Simulation summary

- tetragonal Cd2InAsO2 [I4/mmm]: r²SCAN density of states within about 0.2 eV of the Fermi level 0.094 states/eV per atom
- D023 HfAl3: GGA-PBEsol density of states within about 0.2 eV of the Fermi level 0.298 states/eV per atom
- trigonal CoNiTe2 [P-3m1]: GGA-PBEsol density of states within about 0.2 eV of the Fermi level 0.803 states/eV per atom, mean Fermi velocity 3.327 10⁵ m/s
- rhombohedral V2O3, +1.5% [0001] uniaxial strain: GGA-PBE (remark: doubtful: the run may have ended in a false, metastable or unconverged electronic or spin state) density of states within about 0.2 eV of the Fermi level 0.664 states/eV per atom, spin polarisation near the Fermi level 37.82 %, largest spin moment on one atom 1.219 μB, energy relative to the unstrained cell 32.29 meV/atom, uniaxial stress, positive in tension 10.57 GPa; vs observed: unstrained V2O3 (R-3c): ordered moment = 1.2 μB (for V)
- MnP-type NiGe: LDA density of states within about 0.2 eV of the Fermi level 0.288 states/eV per atom
- cubic TlSe [Pm-3m]: LDA density of states within about 0.2 eV of the Fermi level 0.763 states/eV per atom, mean Fermi velocity 5.728 10⁵ m/s, energy relative to the I4/mcm structure 146.3 meV/atom
- orthorhombic RuCuAl4 [Cmmm], ε_biax = +2% in the (100) plane: GGA-PBEsol density of states within about 0.2 eV of the Fermi level 0.296 states/eV per atom
- tetragonal MoSi2, ε_biax = -1% in the (110) plane: AM05 density of states within about 0.2 eV of the Fermi level 0.084 states/eV per atom
- Sn2Pb3Si3 [Pm], at 1.5 GPa: PW91 density of states within about 0.2 eV of the Fermi level 0.395 states/eV per atom
- trigonal SnZrWSe6 [P3m1]: WC density of states within about 0.2 eV of the Fermi level 0.239 states/eV per atom
- hexagonal AlP [P63/mmc]: r²SCAN density of states within about 0.2 eV of the Fermi level 0.104 states/eV per atom
- tetragonal BaNi2P2 [I4/mmm], ε_biax = +2% in the (001) plane: r²SCAN density of states within about 0.2 eV of the Fermi level 0.674 states/eV per atom
- rhombohedral CuNiSeTe [R3m], at 12 GPa: GGA-PBEsol density of states within about 0.2 eV of the Fermi level 0.570 states/eV per atom, mean Fermi velocity 5.927 10⁵ m/s
- cubic PbGe [F-43m]: r²SCAN+rVV10 density of states within about 0.2 eV of the Fermi level 0.141 states/eV per atom
- BaPb [Cmcm], -1.6% biaxial strain in the (001) plane: GGA-PBE (remark: doubtful) density of states within about 0.2 eV of the Fermi level 0.404 states/eV per atom
- hexagonal RuNbS4 [P-6m2]: SCAN density of states within about 0.2 eV of the Fermi level 0.753 states/eV per atom
- tetragonal Sr2TiNbO6 [P4/mmm]: GGA-PBEsol density of states within about 0.2 eV of the Fermi level 0.209 states/eV per atom, shear modulus (Hill average) 103.3 GPa, Young's modulus (Hill average) 261.3 GPa, elastic constant C11 315.6 GPa, elastic constant C12 141.3 GPa, elastic constant C13 97.15 GPa
- orthorhombic SnGe7 [Pmm2]: AM05 (remark: doubtful) density of states within about 0.2 eV of the Fermi level 0.033 states/eV per atom
- NiCu5 [C2/m]: GGA-PBE density of states within about 0.2 eV of the Fermi level 0.435 states/eV per atom
- tetragonal InLiO [P4/mmm], at 5 GPa: LDA density of states within about 0.2 eV of the Fermi level 0.134 states/eV per atom
- B1 FeO, uniaxial strain ∥ [111]: +4.5%, transverse dimensions constant: GGA-PBE density of states within about 0.2 eV of the Fermi level 0.722 states/eV per atom, mean Fermi velocity 2.718 10⁵ m/s, spin polarisation near the Fermi level -98.96 %, largest spin moment on one atom 3.747 μB, energy relative to the unstrained cell 14.40 meV/atom, uniaxial stress, positive in tension 9.665 GPa; vs observed: FeO (Fm-3m): ordered moment = 4.03 μB (for Fe, for the composition Fe₀.₉₉O, at 8 K, by neutron diffraction, on a powder)
- ZrReS3Te [P3m1], -1.2% biaxial strain in the (0001) plane: GGA-PBE density of states within about 0.2 eV of the Fermi level 0.909 states/eV per atom
- monoclinic Ta2WMo2 [C2/m]: r²SCAN density of states within about 0.2 eV of the Fermi level 0.482 states/eV per atom
- tetragonal MoAl3 [I4/mmm]: optB88-vdW density of states within about 0.2 eV of the Fermi level 0.820 states/eV per atom, mean Fermi velocity 2.875 10⁵ m/s
- hexagonal Pd2CuAl [P-6m2], at 4 GPa: GGA-PBEsol density of states within about 0.2 eV of the Fermi level 0.496 states/eV per atom
- LuGaGe [P-6m2]: r²SCAN density of states within about 0.2 eV of the Fermi level 0.273 states/eV per atom, mean Fermi velocity 6.411 10⁵ m/s
- WP [P63/mmc]: TPSS density of states within about 0.2 eV of the Fermi level 0.378 states/eV per atom, mean Fermi velocity 6.846 10⁵ m/s
- tetragonal Ba2FeNbO6 [P4/mmm], ε_biax = -0.75% in the (001) plane: GGA-PBEsol density of states within about 0.2 eV of the Fermi level 0.249 states/eV per atom, spin polarisation near the Fermi level -46.21 %, largest spin moment on one atom 3.256 μB, energy relative to the unstrained cell 1.404 meV/atom, mean in-plane stress, positive in tension -2.251 GPa
- PdAuSn8 [C222], +0.75% biaxial strain in the (001) plane: GGA-PBE (remark: doubtful) density of states within about 0.2 eV of the Fermi level 0.430 states/eV per atom
- hexagonal TaNbC2 [P-6m2], at the lattice parameters of TaNbN2: optB88-vdW density of states within about 0.2 eV of the Fermi level 0.752 states/eV per atom, mean Fermi velocity 3.835 10⁵ m/s
- orthorhombic Mn5FeSn2 [Amm2]: r²SCAN+rVV10 density of states within about 0.2 eV of the Fermi level 0.552 states/eV per atom, spin polarisation near the Fermi level -30.99 %, largest spin moment on one atom 3.745 μB
- cubic MnGe [P213], at the lattice parameters of RuGe: r²SCAN (remark: doubtful) density of states within about 0.2 eV of the Fermi level 0.524 states/eV per atom, spin polarisation near the Fermi level -17.07 %